Formula, Space group, System, Theory, Remark, Result, measured
cobalt boride (Co3B), #121, -, PBEsol, -, V/N 8.9 Å³/atom, Co3B (Pnma): volume 9.54 Å³/atom (diffraction)
KH3Cu2S2O10, C2/m, -, LDA+U, -, largest atomic spin magnetic moment 0.687 Bohr magnetons, -
tantalum molybdenum carbide (Ta3MoC4), #139, -, r2SCAN+SOC, -, D(E) averaged from about 0.2 eV below to about 0.2 eV above E_F 0.390 states/eV per atom, -
GeBiSbTe4, Cm, -, r2SCAN+rVV10, -, V/N 32.4 Å³/atom, -
γ-PbGe4O9, -, -, r2SCAN, -, formation energy per atom -1.74 eV atom⁻¹, -
In4SbAs3Si4S4, #160, -, PET-OMat-S (machine-learned potential), -, lowest zone-center optical phonon frequency (negative if imaginary) -157.9 1/cm, -
intermetallic Mn3Co4Pd, #115, -, PBEsol, doubtful: two programs disagree under PBEsol, V/N 11.4 Å³/atom, -
AlCu5, P2/m, -, HSE06, -, V/N 12.4 Å³/atom, -
HfNb2N, P4/nmm, -, PET-OMAD-S (machine-learned potential), -, formation energy per atom -0.93 eV atom⁻¹, -
CH3Cl3Sn, #62, -, rVV10, -, V/N 19.1 Å³/atom, "volume 20.38 Å³/atom (293 K, diffraction)"
S, #154, under 0.5 GPa, HSE06+D3, -, lattice constant a 7.773 angstrom; lattice parameter c 4.316 angstrom; crystallographic density D_x 2.122 g/cc; avg. NN distance r_NN 2.040 angstrom; shortest bond length from S to its first coordination sphere 2.037 angstrom; longest S bond length in the first coordination shell 2.044 angstrom, "S (octahedral (orthorhombic), Fddd) at ambient pressure: density 2.07 g/cm³ (273 K)"
NiV2S4, C2/m, -, r2SCAN, "doubtful: a missing or small moment may come from starting with too little spin, or none", D(E) averaged from about 0.4 eV below to about 0.4 eV above E_F 0.663 states/eV per atom; modulus of rigidity (Hill average) 62.60 GPa; aggregate Young's modulus Y (VRH) 156.9 GPa, -
SrCuSeF, #129, -, HSE06, -, V/N 18.5 Å³/atom, volume 18.25 Å³/atom (diffraction)
intermetallic NiIr5, #65, -, PBEsol, -, V/N 13.6 Å³/atom, -
C6H4F8N2O6, #2, -, r2SCAN+D3(BJ), doubtful, orientationally averaged effective hole mass (harmonic average) 5.860 m_e, -
intermetallic NiCuIn2Bi4, #156, -, PET-OMat-S (machine-learned potential), -, single-crystal elastic constant C44 16.64 GPa; polycrystalline Poisson's ratio ν (Hill average) 0.375; longitudinal sound speed in the polycrystalline material 2.754 km s⁻¹; transverse sound velocity v_t of the polycrystalline aggregate 1.231 km s⁻¹; Debye temperature (elastic) 138.6 K, -
lithium copper zirconium telluride (LiCu3ZrTe4), #215, shear strain of +3.6% between the [001] and [110] directions, HSE06, -, avg. NN distance r_NN 2.680 angstrom; shortest bond length from Li to its first coordination sphere 2.678 angstrom; longest Li bond length in the first coordination shell 2.686 angstrom, -
intermetallic YZnPb, #194, -, r2SCAN, -, formation energy per atom -0.56 eV atom⁻¹, -
CO2, #62, -, r2SCAN+rVV10, -, orientationally averaged effective hole mass (harmonic average) 4.189 m_e, -
HfZrTa2NbC5, #44, -1.5% biaxial strain parallel to (001), r2SCAN, -, longest Ta bond length in the first coordination shell 2.248 angstrom; out-of-plane strain ε_⊥ for the (001) orientation 0.855 %, -
lead zirconium selenide (PbZrSe3), #38, -, TASK, -, theoretical minimum direct band gap 1.597 eV, -
magnesium scandium tin nitride (MgSc2SnN4), #25, -, PBEsol, without LO-TO splitting, maximum zone-center phonon frequency (no LO-TO splitting) 657 1/cm, -
ordered MgZr0.5Ti0.5N2, #10, -, PBEsol, -, orientationally averaged effective hole mass (harmonic average) 0.440 m_e, -
BaSrRh2O6, P3m1, +2.4% biaxial strain in the (0001) plane, vdW-DF-C09, -, D(E) averaged from about 0.2 eV below to about 0.2 eV above E_F 0.590 states/eV per atom, -